r²SCAN run on AlMoV4 [#123], at a pressure of 4 GPa (remark: without LO-TO splitting) finished: ω_max(Γ) = 362 cm^-1
PBEsol run on rhombohedral Al4C3, uniaxial strain ∥ [11-20]: +2.4% (remark: without LO-TO splitting) finished: ω_max(Γ) = 858 cm^-1; vs lab value: unstrained Al4C3 (R-3m): highest zone-centre phonon 864.4 cm⁻¹ (powder, Raman)
PET-OMat-S (machine-learned potential) run on Pt2IrW3 [#123] (remark: without LO-TO splitting) finished: ω_max(Γ) = 184 cm^-1
PET-OMat-S (machine-learned potential) run on TlAg2 [#8] (remark: without LO-TO splitting) finished: ω_max(Γ) = 144 cm^-1